ordered In0.5Al0.5As0.5Sb0.5 (space group Pmm2) by PBEsol -> modulus of rigidity (Hill average) 27.21 GPa, E_VRH 69.97 GPa
Sn3P4 (space group P63/m) by LDA -> modulus of rigidity (Hill average) 14.42 GPa, E_VRH 39.05 GPa, C11 61.17 GPa, C12 38.41 GPa, C13 29.17 GPa, C33 86.46 GPa
TaCoCu (space group Imma) by EAM (force field) -> modulus of rigidity (Hill average) 66.09 GPa, E_VRH 176.1 GPa, isotropic Poisson ratio (VRH) 0.332, vL (polycrystal) 4.541 km s⁻¹, shear sound speed (polycrystalline) 2.276 km s⁻¹, θD from the mean sound velocity 321.9 K
TiNbCAl (space group R3m) by PET-MAD-S 1.6 (machine-learned potential) -> modulus of rigidity (Hill average) 100.8 GPa, E_VRH 248.2 GPa, C11 311.5 GPa, C12 65.77 GPa, C13 95.36 GPa, C33 246.9 GPa
ordered AlSb0.5P0.5 (space group R3m) by MACE-MPA-0+D3(BJ) (machine-learned potential) -> modulus of rigidity (Hill average) 29.83 GPa, E_VRH 79.18 GPa, C11 121.1 GPa, C12 53.91 GPa, C13 49.94 GPa, C33 138.2 GPa
PbCdI4 (space group P3m1) by r2SCAN+rVV10 -> modulus of rigidity (Hill average) 7.68 GPa, E_VRH 19.93 GPa, C11 33.71 GPa, C12 14.51 GPa, C13 8.84 GPa
Mg3SSeTe (space group P3m1) by SevenNet-0 (machine-learned potential) -> modulus of rigidity (Hill average) 17.75 GPa, E_VRH 46.84 GPa, C11 73.62 GPa, C12 32.26 GPa, C13 26.14 GPa, C33 73.31 GPa
PbTiO3 (space group Pm-3m), on the lattice of PbHfO3 by PBEsol -> modulus of rigidity (Hill average) 64.72 GPa, E_VRH 159.6 GPa, C11 158.1 GPa, C12 70.46 GPa, C44 84.07 GPa; vs observed: unstrained PbTiO3 (P4mm): Young's modulus = 81 GPa (298 K); unstrained PbTiO3 (cubic paraelectric, Pm-3m): C11 = 234 GPa (783 K), C44 = 62 GPa (783 K)
HfTi2VSi4 (space group Pmmm) by PET-OMat-S (machine-learned potential) -> modulus of rigidity (Hill average) 47.44 GPa, E_VRH 127.2 GPa
ordered Mg0.8Zn0.2O (space group I4/mmm) by rigid-ion Morse (force field) -> modulus of rigidity (Hill average) 103.0 GPa, E_VRH 257.5 GPa, C11 311.7 GPa, C12 94.79 GPa, C13 108.5 GPa, C33 300.7 GPa
W6CoCu (space group Pm-3) by MACE-MPA-0 (machine-learned potential) -> modulus of rigidity (Hill average) 106.8 GPa, E_VRH 279.6 GPa, C11 443.4 GPa, C12 144.5 GPa, C44 85.09 GPa, isotropic Poisson ratio (VRH) 0.309
In2NAs (space group P-4m2) by PBEsol -> modulus of rigidity (Hill average) 30.06 GPa, E_VRH 80.59 GPa, C11 135.4 GPa, C12 59.38 GPa, C13 70.66 GPa, C33 93.70 GPa
SbBiSe2Te (space group R3m) by PBE+D3(BJ) -> modulus of rigidity (Hill average) 25.14 GPa, E_VRH 62.34 GPa, C11 86.32 GPa, C12 22.06 GPa, C13 26.31 GPa, C33 48.46 GPa
cubic SrHfO3 (space group Pm-3m) by PBEsol -> modulus of rigidity (Hill average) 107.3 GPa, E_VRH 267.8 GPa, C11 376.8 GPa, C12 77.53 GPa, C44 85.61 GPa; vs observed: SrHfO3 (orthorhombic perovskite, Pnma): shear modulus = 87.9 GPa (ceramic, 298 K, 91% dense, ultrasonic pulse-echo); SrHfO3 (perovskite, Pnma): Young's modulus = 194 GPa
fcc Ag by GFN1-xTB (tight binding) -> modulus of rigidity (Hill average) 23.98 GPa, E_VRH 67.18 GPa, C11 133.5 GPa, C12 102.9 GPa, C44 32.40 GPa; vs observed: shear modulus = 28 GPa (fcc), Young's modulus = 76 GPa (fcc), C11 = 119.9 GPa (single crystal, 293 K, isothermal), C12 = 93.67 GPa (300 K, adiabatic), C44 = 43.7 GPa (single crystal, 293 K, isothermal)
rock-salt BaO (space group Fm-3m) by PET-MAD-S 1.6 (machine-learned potential) -> modulus of rigidity (Hill average) 40.95 GPa, E_VRH 103.7 GPa, C11 130.8 GPa, C12 45.07 GPa, C44 39.72 GPa, isotropic Poisson ratio (VRH) 0.266; vs observed: shear modulus = 35.4 GPa, C11 = 122 GPa (cubic, single crystal, 298 K), C12 = 48.1 GPa (single crystal, 293 K, ultrasonic), C44 = 35.5 GPa (single crystal, 293 K, ultrasonic), Poisson's ratio = 0.297 (rock salt, 298 K, adiabatic, Hill average of single-crystal constants, ultrasonic pulse)